Calculated properties

In [#220] by r2SCAN -> volume 26.5 Å³/atom; vs experiment: In (I4/mmm): volume 26.14 Å³/atom (diffraction)
Te3MoO12 [#123] by r2SCAN -> volume 13.3 Å³/atom
TiBa2O4 [#139] by TASK -> calculated smallest direct gap 2.789 eV
ordered Sn0.5Ge0.25Si0.25O2 [#115] by PET-OMat-S (machine-learned potential) -> volume 23.9 Å³/atom
Hf2CN [#123], -2.4% (001) biaxial strain by revTPSS -> density of states within about 0.2 eV of the Fermi level 0.212 states/eV per atom, mean Fermi velocity 9.222 10⁵ m/s, energy relative to the unstrained cell 31.09 meV/atom, mean in-plane stress, positive in tension -18.40 GPa
ZrSe2 [#164] by LDA -> elastic constant C44 13.60 GPa, Poisson's ratio (Hill average) 0.207
Cr2NbO6 [#41] by PBE+U -> lattice constant a 5.349 Å, lattice constant b 15.92 Å, lattice constant c 5.391 Å
zinc-blende MnN, +1% (110) biaxial strain by PBE -> mean Fermi velocity 1.351 10⁵ m/s, mean in-plane stress, positive in tension 1.312 GPa